At the G0W0+BSE level, SnPbBaO4 [No. 36] shows a binding energy of the lowest zero-momentum exciton of 0.611 eV, an energy of the lowest optically active exciton of 4.152 eV and a refractive index n at 589 nm with electron-hole interaction of 2.307.
At the r2SCAN+rVV10 level, KHCl2 [No. 11] shows a bulk modulus of 10 GPa.
According to hybrid DFT (HSE06), MoV2Se4Te2 [No. 187] (remark: doubtful: it includes the strain energy of another functional's geometry) has a ΔHf of -0.7 eV atom⁻¹.
According to HISS, Sr2AsBr [No. 166] (using the Sr2AsCl cell parameters) has a Debye temperature (elastic) of 239.1 K.
At the WC level, Al3In2AsP4 [No. 160] (-0.8% isotropic strain within the (0001) plane) shows a calculated direct gap Eg,dir of 1.219 eV.
At the MACE-MPA-0 (machine-learned potential) level, CdCr2C [No. 160] shows a Voigt–Reuss–Hill shear modulus of 77.71 GPa, a Hill-averaged Young's modulus of 201.4 GPa, an elastic constant C11 of 275.6 GPa, an elastic constant C12 of 98.06 GPa, an elastic constant C13 of 101.4 GPa and an elastic constant C33 of 336.2 GPa.
At the TM level, CH7N3O3 [No. 14] shows a calculated direct gap Eg,dir of 3.679 eV.
At the HSE06+D3(BJ) level, C28H24N2O4S4 [No. 2] (at a pressure of 0.5 GPa) shows a conduction-band effective mass of 2.03 m0.
At the DFT-PBEsol level, IrCo5Ni [Cmcm] shows a net magnetization of 1.2 μB/atom.
According to SCAN+rVV10, Hf2K2O5 [No. 12] has a ΔHf of -3.1 eV atom⁻¹.
According to PET-MAD-S 1.6 (machine-learned potential), Ti4ZrC4 [I4/m] has a lowest zone-center optical phonon frequency (negative if imaginary) of 148.8 cm-1.
According to DFT (r2SCAN), In3Pt2 [No. 164] has a volume of 20 Å³ per atom.
According to PET-OMat-S (machine-learned potential), TiZr2C2 [Immm] (+1% biaxial strain in the (001) plane) has an energy difference ΔE with respect to the unstrained lattice of 3.351 meV per atom and a half-trace of the in-plane stress tensor (compression negative) of 3.617 GPa.
At the hybrid DFT (HSE06) level, RaO [No. 186] shows a bulk modulus of 36 GPa.
At the DFT-PBEsol level, Hg3AsCl3 [No. 6] shows a lowest zone-center optical phonon frequency (negative if imaginary) of 11.72 cm-1.
At the Stillinger-Weber (force field) level, Cd2Zn2S2SeTe [No. 38] shows a bulk modulus of 67 GPa.
At the SevenNet-l3i5+D3(BJ) (machine-learned potential) level, orthorhombic ZrCaO3 (+1.6% isotropic strain within the (010) plane) shows a volume of 13 Å³ per atom. Experiment gives unstrained ZrCaO3 (Pnma) a volume of 12.87 Å³/atom (diffraction).
At the SevenNet-l3i5 (machine-learned potential) level, Zn6FePtBa2 [No. 225] shows a volume of 23 Å³ per atom.
According to hybrid DFT (HSE06), PdScNS [No. 123] has a DOS within ~0.2 eV of EF of 0.191 states/eV per atom and a mean Fermi velocity ⟨vF⟩ of 11.45 10⁵ m/s.
At the DFT-PBEsol level, NbZr2Si2 [No. 127] shows a DOS within ~0.2 eV of EF of 0.415 states/eV per atom.
At the DFT-PBEsol level, alpha-cristobalite GeO2 [P41212] (remark: doubtful) shows a volume of 15 Å³ per atom. Measurements on GeO2 (P42/mnm) find a volume of 9.26 Å³/atom (diffraction).
At the LAK level, SrNiPdSn [P-6m2] shows a DOS within ~0.2 eV of EF of 0.571 states/eV per atom.
At the PET-OMAD-S (machine-learned potential) level, In4SSe5 [C2/m] shows a bulk modulus of 41 GPa.
According to hybrid DFT (HSE06), AlYO2S [No. 99] (-1.2% isotropic strain within the (001) plane) has a calculated E_gap of 4.7 eV.
At the DFT (r2SCAN) level, Cu2Fe4Ti5Hf [No. 139] shows a volume of 14 Å³ per atom.
At the DFT (r2SCAN) level, LaSn2BiO6 [R-3] shows a ΔHf of -1.7 eV atom⁻¹.
At the PET-OMat-S (machine-learned potential) level, TlFe5 [No. 123] shows a ΔHf of 0.3 eV atom⁻¹.
At the DFT (r2SCAN) level, Sn3NiCu2 [No. 65] shows a bulk modulus of 97 GPa.
According to DFT (r2SCAN), Cr3C2 [No. 63] (+3% isotropic strain within the (001) plane) has a longest Cr bond length in the first coordination shell of 2.186 Å and an ε⊥ (normal to the (001) plane) of -2.187 %.
At the hybrid DFT (HSE06) level, Zr2TiPt4Si4 [Immm] (+2.4% uniaxial strain along [010], other dimensions held) shows a DOS within ~0.4 eV of EF of 0.199 states/eV per atom.
At the DFT (r2SCAN) level, CoIr9Ru2 [No. 123] (+1% isotropic strain within the (100) plane) shows a DOS within ~0.4 eV of EF of 0.914 states/eV per atom and a DOS spin polarization near EF of -2.61 %.
At the revM11 level, Bi2TeO6 [Cmce] shows a calculated E_gap of 7.7 eV.